Calculated properties

When In2AlAs3 [Cm] is calculated with DFT (PBE), the lattice constant a is 7.383 Å, the lattice constant b is 12.78 Å and the lattice constant c is 4.263 Å.
When the (001) surface of α-cristobalite SiO2 [P41212] (10.6 Å film) is calculated with HSE06@PBE, the electron affinity is 3.97 eV. In the lab, SiO2 (phase not stated) shows an electron affinity of 0.9 eV.
When Ga3PO7 [R3m] is calculated with DFT-LDA, the lattice constant a is 7.843 Å and the lattice constant c is 6.702 Å. Experimentally, Ga3PO7 (R3m) has a = 7.897, c = 6.757 Å (single crystal, 293 K, single-crystal X-ray diffraction).
We ran DFT (PBEsol) on ZrMo<sub>2</sub>WTe<sub>8</sub> [Pm] (remark: doubtful: it includes the strain energy of another functional's geometry) and found that its energy of mixing from ZrMo3Te8 and ZrW3Te8 in the Pm structure is -1.208 meV/atom.
When ZrTiSe<sub>4</sub> [P2/m] is calculated with DFT-LDA, the volume is 21.9 Å³ per atom. Experiment gives ZrTiSe4 (P2/m) a volume of 23.13 Å³/atom (diffraction).
When the (100) facet of TaReSi<sub>4</sub> [C2/m] (4.0 Å film) is calculated with PET-MAD-S 1.6 (machine-learned potential), the surface energy is 1.80 J/m².
When neutral F<sub>i</sub> in graphite (C) [P6<sub>3</sub>/mmc] (36-atom cell, from the pure elements) is calculated with rev-vdW-DF2, the formation energy is 0.55 eV.
We ran DFT (PBE) on a thin (110)-oriented layer of AlP (about 10 Å thick) and found that its ionization energy is 5.73 eV.
We ran SCC-DFTB (tight binding) on the (11-20) surface of Ag [R-3m] (4.3 Å film) and found that its computed band gap is 0.00 eV. Measurements on bulk Ag (Fm-3m) find a band gap of 0 eV (a metal, no gap).
We ran HSE06 hybrid DFT on BaPb2Ti3O9 [P3m1] (remark: doubtful: it includes the strain energy of another functional's geometry) and found that its energy of mixing from BaTiO3 and PbTiO3 in the R3m structure is 4.750 meV/atom.
When rhombohedral GaF<sub>3</sub> is calculated with rVV10, the volume is 11.7 Å³ per atom. As measured, it has a volume of 11.77 Å³/atom (293 K, diffraction).
We ran DFT (PBEsol) on the (100) facet of CoNi<sub>2</sub> [C2/m] (6.0 Å film) and found that its mean distance to the nearest neighbour is 2.424 Å, its distance between the film's outermost nuclei is 3.949 Å and its shortest distance between two atoms is 2.420 Å.
When Ta<sub>3</sub>Nb<sub>2</sub>VN<sub>6</sub> [P31m] is calculated with TPSS (remark: doubtful: it includes the strain energy of another functional's geometry), the energy of mixing from TaNbN2 and TaVN2 in the P31m structure is -2.308 meV/atom.
When cubic SrF2 [Fm-3m] is calculated with DFT (PBEsol), the highest zone-centre vibration of the computed cell is 350.7 cm⁻¹.
We ran DFT (PBE) on the (100) surface of D022-TiGa3 [I4/mmm] (7.6 Å film) and found that its mean distance to the nearest neighbour is 2.712 Å, its distance between the film's outermost nuclei is 5.939 Å and its shortest distance between two atoms is 2.671 Å.
We ran r2SCAN meta-GGA on V substituting for Ta (site 3 of 3) in Ti3Ta3C4Si2 [P3m1] (1 in 12) and found that its substitution energy is 0.61 eV.
We ran SevenNet-0 (machine-learned potential) on F<sub>O</sub> (2-fold site) in Ba<sub>2</sub>LaCu<sub>2</sub>TaO<sub>8</sub> [P4/mmm] (1 in 16) and found that its substitution energy is -0.87 eV.
We ran r2SCAN meta-GGA on neutral V<sub>I</sub> in CsGeBr<sub>2</sub>I [Pm] (30-atom cell) and found that its net spin moment of the cell is 0.989 μB and its largest spin moment on one atom is 0.202 μB.
When a freestanding sheet of TlGaSeTe [R3m] (1 layer) is calculated with PBE+D3(BJ), the formation energy is -0.13 eV per atom.
We ran DFT (PBEsol) on the (001) facet of WMo<sub>2</sub>Si<sub>6</sub> [C222] (19.7 Å film) and found that its surface energy is 2.21 J/m².
When a sheet of Sb2O2BrI [P4mm] (1 layer) is calculated with PBE+D3(BJ), the cleavage energy is 0.31 J/m².
When neutral V<sub>H</sub> in NaHS [P2<sub>1</sub>/m] (36-atom cell, from the pure elements) is calculated with DFT-LDA (remark: doubtful: it includes the strain energy of another functional's geometry), the formation energy is 1.85 eV.
When AlGa<sub>3</sub>N<sub>4</sub> [P-43m] is calculated with r2SCAN+D3(BJ), the shear modulus (Hill average) is 115.5 GPa, the Young's modulus (Hill average) is 292.3 GPa, the elastic constant C11 is 292.7 GPa, the elastic constant C12 is 165.5 GPa, the elastic constant C44 is 172.1 GPa and the Poisson's ratio (Hill average) is 0.266.
We ran MACE-MPA-0 (machine-learned potential) on neutral V<sub>Si</sub> (site 6 of 6) in Sn<sub>2</sub>Si<sub>3</sub> [R3m] (30-atom cell, Si-rich) and found that its formation energy is 0.98 eV.
When rock-salt PbTe [Fm-3m] is calculated with PET-OMat-S (machine-learned potential), the volume is 35.5 Å³ per atom. When PbTe (Fm-3m) is measured, the volume is 33.90 Å³/atom (diffraction).
We ran DFT (PBEsol) on HfTiO4 [Pmn21] and found that its lattice constant a is 3.882 Å, its lattice constant b is 6.208 Å, its lattice constant c is 9.223 Å, its density is 4.338 g/cm³, its mean distance to the nearest neighbour is 1.883 Å and its shortest distance between two atoms is 1.790 Å. Measurements on HfTiO4 (Pbcn) find a density of 7.21 g/cm³.
When Zn<sub>Al</sub> (site 3 of 3) in GaAl<sub>3</sub>O<sub>6</sub> [R3] (1 in 12) is calculated with DFT-LDA, the lattice constant a is 4.814 Å, the lattice constant c is 13.06 Å, the mean distance from the doped site to its 6 nearest neighbours is 2.022 Å and the change in volume per atom is 1.125 %.
When In3AlP4 [Amm2] is calculated with DFT (PBE), the volume is 24.9 Å³ per atom.
We ran DFT (PBEsol) on Ga<sub>5</sub>AlP<sub>3</sub>As<sub>3</sub> [Pm] and found that its mean distance from P to its 4 nearest neighbours is 2.376 Å.
When the (10-10) facet of delta′-NbN [P6<sub>3</sub>/mmc] (12.8 Å film) is calculated with r2SCAN+rVV10 (remark: doubtful: it includes the strain energy of another functional's geometry), the surface energy is 2.80 J/m².
When the (100) surface of ScCo2Si2 [I4/mmm] (7.5 Å film) is calculated with DFT (PBEsol), the work function is 4.53 eV.
When CdBiS2Br [C2/m] is calculated with DFT (PBE), the computed band gap is 1.71 eV.